SrCaPd8Sn4 (I422, No. 97) was studied in N12-SX, where its computed energy band gap equals 0.00 eV.
Bi2Sb4SeTe8 (P3m1, No. 156) (+2.25% shear strain between [1-100] and [11-20]) was studied in HSE06+D3, where its computed minimum direct band gap equals 0.448 eV, its ΔE vs. the undeformed cell equals 1.112 meV atom⁻¹ and its τ equals 0.609 GPa.
Within M06, SiTe (Cmc21, No. 36) (started as P21) is found to have a computed minimum direct band gap of 1.690 eV.
Rb3SbTe4 (I-43m, No. 217) was studied in DFT (PBEsol), where its hole effective mass (harmonic mean over directions) equals 1.048 m_e, its C11 equals 22.05 GPa, its C12 equals 5.71 GPa, its C44 equals 0.08 GPa and its shear modulus (VRH average) equals 5.02 GPa.
Within rev-vdW-DF2, PtSe5SF2 (P1) (on the lattice of NiSe5SF2) is found to have a me* of 0.66 m_e.
TaSi3C2Ge2 (P-4m2, No. 115) was studied in OFR2, where its E_form equals 0.17 eV/atom.
CsCl-type FeRh was studied in DFT (PBEsol), where its theoretical density equals 10.11 g/cm^3, its mean distance to the closest neighbouring atom equals 2.568 angstrom, its a-axis lattice constant equals 2.966 angstrom and its mean radius of the first coordination shell around the iron site equals 2.685 angstrom. In the lab, FeRh (Pm-3m) shows a = 2.99 Å (CsCl-type, powder, 298 K, 52.0 at.% Rh, annealed, faint traces of fcc phase, X-ray diffraction).
TaPt2Al3 (P4/mmm, No. 123) was studied in HSE06 hybrid DFT, where its mean density of states in a window of roughly ±0.2 eV centred on EF equals 0.260 states/eV per atom.
Within PBEsol+D3, InAl5P2As4 (Cm) is found to have a hole effective mass (harmonic mean over directions) of 0.250 m_e.
Within r2SCAN meta-GGA, CoPt7 (Fm-3m, No. 225) (no spin) is found to have a computed energy band gap of 0.00 eV.
Within rVV10, C12H36Br2P4Tc (I-42m, No. 121) (at 2 GPa) is found to have a magnetic moment of 0.02 μ_B/atom.
Ag2CuAl (P4/mmm, No. 123) (on the lattice of Ni2CuAl) was studied in HISS, where its C44 equals 229.7 GPa.
Within BEEF-vdW, TaNb2MoW12 (Fmmm) (at 12 GPa) is found to have a mean density of states in a window of roughly ±0.4 eV centred on EF of 0.424 states/eV per atom.
Within HSE06 hybrid DFT, Sr4ZnCdSi4O2S12 (P-4, No. 81) is found to have a C13 of 23.22 GPa, a C33 of 75.33 GPa, a C44 of 8.91 GPa, a ν_VRH of 0.332, a speed of sound (longitudinal, polycrystalline) of 4.578 km/s and a polycrystalline shear wave velocity of 2.294 km/s.
Within r2SCAN meta-GGA, HfTiCo2B6 (C2/m, No. 12) (at 10 GPa) is found to have a mean density of states in a window of roughly ±0.4 eV centred on EF of 0.218 states/eV per atom.
In3Al5P6As2 (R3m, No. 160) was studied in DFT (PBEsol), where its me* equals 0.37 m_e.
Within SCAN, a sheet of InGa2TeSe2 (remark: doubtful) is found to have an electron affinity (EA) of 3.90 eV.
Within r2SCAN meta-GGA, wurtzite BeO (P63mc, No. 186) (-2.4% uniaxial strain along [1-100]) is found to have a me* of 0.59 m_e.
Within r2SCAN meta-GGA, SiTe2 (Pa-3) is found to have a volume of 26.1 Å³ per atom.
Within MACE-MPA-0 (machine-learned potential), HfPt2NiGe2 (P-4m2, No. 115) is found to have a volume of 16.5 Å³ per atom.
NbSe2 (P63/mmc) (-3% uniaxial strain along [1-100]) was studied in MVS, where its computed energy band gap equals 0.00 eV. In the lab, unstrained NbSe2 (P-6m2) shows a band gap of 0 eV (a metal, no gap).
Hf4CoNi3Si4 (Pmm2, No. 25) was studied in vdW-DF-C09, where its mean density of states in a window of roughly ±0.4 eV centred on EF equals 0.517 states/eV per atom.
Within HSE06 hybrid DFT, CuAlBr4 (I-4, No. 82) is found to have a volume of 32.0 Å³ per atom. When CuAlBr4 (P-42c) is measured, the volume is 29.04 Å³/atom (293 K, diffraction).
LaAlP2O6 (R-3m, No. 166) (at 10 GPa) was studied in LC-ωPBE, where its computed minimum direct band gap equals 9.820 eV.
Within DFT-LDA, SrMoO3 (Imma) (+1.6% biaxial strain in the (001) plane) is found to have a mean density of states in a window of roughly ±0.4 eV centred on EF of 0.385 states/eV per atom.
Within DFT (PBEsol), Y2BiSe (Fd-3m, No. 227) is found to have an E_form of -1.41 eV/atom.
Within TM, Sc2Mn3Ga (R-3m, No. 166) (at 5 GPa) is found to have a volume of 13.9 Å³ per atom.
Within MS-B86bl, Rh2Pd2SbAs (P4mm, No. 99) is found to have a mean density of states in a window of roughly ±0.2 eV centred on EF of 0.158 states/eV per atom.
Within DD-r2SCANH, Na2LiPSe4 (I-4, No. 82) is found to have an onset of the high-absorption region (α ≥ 10/μm) of 4.677 eV, an optical reflectance for 589 nm light of 13.84 %, a refractive index at 589 nm of 2.185, a k (589 nm) of 0.000, a refractive index at 193 nm of 2.427 and a k (193 nm) of 1.358.
AgBi2PSe2 (I-4m2, No. 119) was studied in r2SCAN meta-GGA, where its volume equals 32.6 Å³ per atom.
Within N12, ScIn2Al2N5 (R3m) is found to have a computed energy band gap of 0.53 eV.
NaAlSiTe4 (I-4, No. 82) was studied in DSH, where its computed energy band gap equals 2.83 eV.